Compound  Space group  Case  Functional  Remark  Magnetic moment per atom [μB per atom]  experiment
CrSe (chromium(II) selenide)  P6$_{3}$/mmc  -  BLYP  -  0.01  -
TlMnF$_{3}$ (thallium manganese fluoride)  Pm-3m  uniaxial ε_[001] = +2.25%, ε$_{⊥}$ = 0  r²SCANh  -  0.00  -
BaMnSb$_{2}$  I4/mmm  -  PBE0  -  0.00  -
V$_{2}$S$_{5}$ (divanadium pentasulfide)  Cmmm  initial space group Cmmm  DFT-LDA  -  0.10  -
AgCrZrS4  P2/m  -  GGA-PBEsol  -  0.43  -
MnGeSe$_{3}$  R3  -  GGA-PBE  not the ground state  0.00  -
Li$_{2}$CuO$_{2}$ (lithium cuprate)  Immm  -  rSCAN  -  0.20  saturation moment per atom = 0.198 μB (single crystal, in a saturating field, 1.45 K, pulsed-field magnetization to 60 T)
CdMnTe$_{2}$  Cmmm  (100) biaxial strain, ε = -2%  GGA-PBE  -  0.01  -